Rh₇Pt₃Sn₂ [P3̄m1, no. 164] by DFT (r2SCAN) -> B_0 234 GPa
Co₃VN₄ [P4̄3m, no. 215] by DFT (r2SCAN) -> B_0 165 GPa
MgBeF₄ [Cmcm, no. 63] by DFT (PBEsol) -> B_0 55 GPa
BaHgO₂ [P6₃22, no. 182] by r2SCAN+rVV10 -> B_0 62 GPa
Mn₄GaSe₄S₄ [F4̄3m, no. 216] by r2SCAN+rVV10 -> B_0 64 GPa
Mg₂HfTi₂CN₄ [R3̄m, no. 166] by DFT (r2SCAN) -> B_0 215 GPa
Be2Al3As3Te2 [Imm2] by DFT (r2SCAN) -> B_0 68 GPa
IrPd4Cu9Ga2 [Cmmm] by DFT (r2SCAN) -> B_0 175 GPa
Sc₃RuC₄ [Immm, no. 71] by DFT (PBEsol) -> B_0 197 GPa
Si2AsPCl2 [P3] by DFT (r2SCAN) -> B_0 9 GPa
Ni₂Cu₂Zn₃Ge [Pmmn, no. 59] by r2SCAN+rVV10 -> B_0 156 GPa
Cs₂BaSiO₄ [Cmce, no. 64] by DFT (r2SCAN) -> B_0 44 GPa
MnRhP [P6̄2m, no. 189] by DFT (r2SCAN) -> B_0 170 GPa [observed: bulk modulus = 213.5 GPa (high-pressure X-ray diffraction)]
Sm2Pt3Ge5 [Ibam] by DFT (r2SCAN) -> B_0 125 GPa
GdSn₂₃O₄₇F [Amm2, no. 38] by DFT (r2SCAN) -> B_0 201 GPa
La₆WO₁₂ [R3̄, no. 148] by DFT (r2SCAN) -> B_0 132 GPa
AuCrTe4 [P21/c] by DFT (r2SCAN) -> B_0 49 GPa
IrVO₄ [Cmcm, no. 63] by r2SCAN+U -> B_0 112 GPa
Fe₃Co₄Zn [P4/mmm, no. 123] by DFT (r2SCAN) -> B_0 191 GPa
Ag₃CdGa₂Te₆ [Pm, no. 6] by DFT (r2SCAN) -> B_0 44 GPa
Mn2InSbO6 [P-1] by r2SCAN+U -> B_0 122 GPa
MgHg4S5 [I-4m2] by r2SCAN+rVV10 -> B_0 61 GPa
KNaHgTe [F4̄3m, no. 216] by r2SCAN+rVV10 -> B_0 21 GPa
NaHgAs₇O₁₈ [R3m, no. 160] by r2SCAN+rVV10 -> B_0 104 GPa
Sc₇C₂O₆ [R3̄m, no. 166] by DFT (r2SCAN) -> B_0 171 GPa
CsBa₁₁La₄Au₂₄Zn₈ [P6/mmm, no. 191] by DFT (r2SCAN) -> B_0 50 GPa
MgHg₂CdSe₄ [I4̄2m, no. 121] by r2SCAN+rVV10 -> B_0 52 GPa
Li2Ca2MgSn2Te6 [R3m] by DFT (r2SCAN) -> B_0 33 GPa
NiAl2Te4 [R-3m] by r2SCAN+rVV10 -> B_0 31 GPa
HgAsP [R3m, no. 160] by r2SCAN+rVV10 -> B_0 30 GPa
Y3Pa3Ge2Si9 [Pmm2] by DFT (r2SCAN) -> B_0 108 GPa
rhombohedral cadmium titanate by r2SCAN+U -> B_0 171 GPa [observed: CdTiO3 (phase not stated): bulk modulus = 214 GPa]